Simulation summary

In experiments on TiTe2 (P-3m1), the volume is 26.76 Å³/atom (diffraction). When 1T-TiTe2 (space group P-3m1) is calculated with rVV10, the cell volume per atom is 28 Å^3/atom. Experiment gives ScIr (Pm-3m) a volume of 16.48 Å³/atom (diffraction). When B2 ScIr is calculated with revPBE, the cell volume per atom is 17 Å^3/atom. When natalyite (NaVSi2O6) is calculated with SCAN (remark: in its own antiferromagnetic order), the net magnetic moment μ is 0.0 Bohr magnetons per atom. Measurements on Sr3(PO4)2 (R-3m) find a formation enthalpy of -3.293 eV/atom (298 K). When palmierite-type Sr3(PO4)2 is calculated with BEEF-vdW, the enthalpy of formation is -2.9 eV/atom. When Be2SiO4 (R-3) is measured, the shear modulus is 98.9 GPa (isotropic average of measured elastic constants), the C11 is 341.9 GPa (phenacite, single crystal, 298 K), the C12 is 148 GPa and the C13 is 136 GPa (phenacite, single crystal, 298 K). We ran vdW-DF2 on phenakite (Be2SiO4) and found that its modulus of elasticity in shear (isotropic) is 98.6 GPa, its polycrystalline Young's modulus E is 248 GPa, its Poisson coefficient ν in the isotropic approximation is 0.259, its elastic modulus C11 is 307 GPa, its elastic modulus C12 is 124 GPa and its elastic modulus C13 is 78.9 GPa. We ran HSEsol on NH4Cl (space group P-43m) and found that its elastic modulus C33 is 48.9 GPa, its elastic modulus C44 is 14.0 GPa and its elastic modulus C66 is 14.0 GPa. When famatinite-type Cu3SbSe4 is calculated with MS2, the bulk modulus is 65 GPa. When Ti4Ni2O (Fd-3m) is measured, a = 11.328 Å (X-ray and neutron powder diffraction). When eta-Ti4Ni2O is calculated with LAK, the unit-cell edge length a is 11.431 Å. Measurements on GdAgGe (P-62m) find a volume of 20.92 Å³/atom (diffraction). When GdAgGe (space group P-62m) is calculated with rev-vdW-DF2, the cell volume per atom is 21 Å^3/atom. As measured, SrZrO3 (Pnma) has a = 4.101 Å (perovskite, on the paper's own axes). When SrZrO3 (space group Pnma) is calculated with r2SCAN, the unit-cell edge length a is 5.836 Å, the unit-cell parameter b is 8.205 Å and the c-axis lattice parameter is 5.791 Å. As measured, PtS (P42/mmc) has a volume of 18.36 Å³/atom (diffraction). When PtS (space group P42/mmc) is calculated with RPBE, the cell volume per atom is 19 Å^3/atom. In the lab, SrMoO4 (I41/a) shows a formation enthalpy of -369.8 kcal/mol (298 K). We ran HSE06+D3 on tetragonal SrMoO4 and found that its enthalpy of formation is -2.6 eV/atom. When NaNbO3 (Pbcm) is measured, the band gap is 3.26 eV. We ran HLE17 on antiferroelectric orthorhombic NaNbO3 (space group Pbcm) (on the r2SCAN structure) and found that its calculated band gap is 2.6 eV. We ran revPBE+D3 on InAlP2 (space group I-42d) and found that its cell volume per atom is 22 Å^3/atom. In experiments on BaSm2CuO5 (Pnma), the static permittivity is 19.6 (ceramic, at 11.36 GHz). When green phase BaSm2CuO5 is calculated with revPBE, the static k value is 28. We ran r2SCAN+D4 on V2AlC MAX phase (space group P63/mmc) (remark: the same as without the splitting, since it is a metal in r²SCAN+D4) and found that its highest Γ-point phonon frequency including LO-TO splitting is 706 cm-1. When delta3-MoN is calculated with PBE, the elastic modulus C33 is 728 GPa, the elastic modulus C44 is 252 GPa and the elastic modulus C66 is 175 GPa. We ran PBE on Ca2CuO3 (space group Immm) and found that its modulus of elasticity in shear (isotropic) is 60.5 GPa, its polycrystalline Young's modulus E is 154 GPa, its Poisson coefficient ν in the isotropic approximation is 0.269, its elastic modulus C11 is 172 GPa, its elastic modulus C12 is 29.7 GPa and its elastic modulus C13 is 45.9 GPa. When SrCN2 (phase not stated) is measured, the formation enthalpy is -72.5 kcal/mol, or -0.786 eV/atom (298 K). We ran PBE on β-SrCN2 (space group R-3m) and found that its enthalpy of formation is -0.8 eV/atom. In the lab, Pd(IO3)2 (Pbca) shows a volume of 14.76 Å³/atom (293 K, diffraction). We ran vdW-DF2 on Pd(IO3)2 (space group Pbca) and found that its cell volume per atom is 16 Å^3/atom. In the lab, Dy (P63/mmc) shows a longitudinal speed of sound of 3000 m/s (hcp), a transverse speed of sound of 1720 m/s and a Debye temperature of 158 K (298 K, calorimetric). We ran r2SCAN on hcp Dy and found that its sound velocity, longitudinal is 3.13 km/s, its transverse speed of sound is 1.88 km/s and its TD is 194 K. As measured, Li2B4O7 (I41cd) has a = 9.47, c = 10.279 Å (diomignite). We ran r2SCAN on Li2B4O7 (space group I41cd) and found that its unit-cell edge length a is 9.457 Å and its c-axis lattice parameter is 10.473 Å. In the lab, ZnSO4·7H2O (P212121) shows a formation enthalpy of -735.6 kcal/mol for ZnSO4(H2O)7, or -1.181 eV/atom (goslarite, 298 K). When ZnSO4·7H2O (space group P212121) is calculated with optB86b-vdW, the enthalpy of formation is -1.1 eV/atom. We ran HSE06 on beta-MgMoO4 (space group C2/m) and found that its unit-cell edge length a is 10.299 Å, its unit-cell parameter b is 9.310 Å, its c-axis lattice parameter is 7.026 Å and its angle β between lattice vectors a and c is 106.65 °. In the lab, PtS2 (P-3m1) shows a band gap of 0.7 eV (powder, quoted from Hulliger). When 1T-PtS2 (space group P-3m1) (on the r2SCAN+rVV10 structure) is calculated with r2SCANh, the calculated band gap is 1.2 eV. We ran G0W0@HSE06 on Tl2BiP2S7 (space group C2/c) (on the r2SCAN+rVV10 structure) and found that its calculated band gap is 3.3 eV. We ran r2SCANh on K2Te (space group Fm-3m) and found that its calculated band gap is 3.1 eV. When antiferroelectric orthorhombic PbHfO3 is calculated with PBE, the modulus of elasticity in shear (isotropic) is 70.4 GPa, the polycrystalline Young's modulus E is 176 GPa, the Poisson coefficient ν in the isotropic approximation is 0.251, the elastic modulus C11 is 175 GPa, the elastic modulus C12 is 74.0 GPa and the elastic modulus C13 is 54.3 GPa. We ran revPBE on pyrochlore La2Hf2O7 (space group Fd-3m) and found that its enthalpy of formation is -3.4 eV/atom. Experimentally, CeSi (Pnma) has a = 8.3, b = 3.955, c = 5.952 Å (diffraction, on the paper's own axes). We ran rVV10 on CeSi (space group Pnma) and found that its unit-cell edge length a is 8.246 Å, its unit-cell parameter b is 3.913 Å and its c-axis lattice parameter is 5.920 Å. When RbCl (Fm-3m) is measured, a = 6.58 Å. When rock-salt RbCl is calculated with MS2, the unit-cell edge length a is 6.593 Å. In the lab, CuGeO3 (dehydrated dioptase type, R-3) shows a band gap of 3.47 eV (powder, 300 K, UV-VIS reflectance). When orthorhombic CuGeO3 is calculated with HSE06+D3, the calculated min. direct gap is 4.02 eV.